{"compound": "triclinic KB3S5", "space_group": "P1, triclinic", "system": "+2.4% axial strain in the [010] direction", "method": "HSE06 hybrid DFT", "lattice constant a [Å]": 5.482, "lattice constant b [Å]": 6.203, "density [g/cm³]": 1.968, "mean distance to the nearest neighbour [Å]": 1.984, "shortest distance from B to its first shell of neighbours [Å]": 1.766, "longest distance from B to its first shell of neighbours [Å]": 1.973}
{"compound": "trigonal TiHfSi2C4", "space_group": "P3m1, trigonal", "method": "DFT (PBEsol)", "remark": "doubtful", "static permittivity": 18.4}
{"compound": "tetragonal EuSi2", "space_group": "I4/mmm, tetragonal", "experimental value": "EuSi2 (P6/mmm): volume 21.24 Å³/atom (diffraction)", "method": "HSE12s", "volume [Å³ per atom]": 27.2}
{"compound": "VTi3C4", "space_group": "I4/mmm", "method": "rev-vdW-DF2", "remark": "doubtful: it includes the strain energy of another functional's geometry", "energy of formation [eV per atom]": -0.88}
{"compound": "cubic SiPt", "space_group": "Pm-3m, cubic", "experimental value": "SiPt (Pnma): volume 14.95 Å³/atom (diffraction)", "method": "HSE06 hybrid DFT", "volume [Å³ per atom]": 14.2}
{"compound": "rhombohedral AuBa2P", "space_group": "R3m, rhombohedral", "method": "optB88-vdW", "shear modulus (Hill average) [GPa]": 14.72, "Young's modulus (Hill average) [GPa]": 38.60, "elastic constant C11 [GPa]": 49.90, "elastic constant C12 [GPa]": 27.53, "elastic constant C13 [GPa]": 23.91}
{"compound": "orthorhombic Ni4Fe", "space_group": "Immm, orthorhombic", "method": "AM05", "remark": "doubtful: it includes the strain energy of another functional's geometry", "energy of formation [eV per atom]": -0.03}
{"compound": "tetragonal IrO2", "space_group": "P42/mnm, tetragonal", "system": "+2% axial strain in the [100] direction", "experimental value": "unstrained IrO2 (rutile, P42/mnm): resistivity 49 μΩ cm (300 K)", "method": "r2SCAN meta-GGA", "resistivity at 300 K [μΩ cm]": 8.7}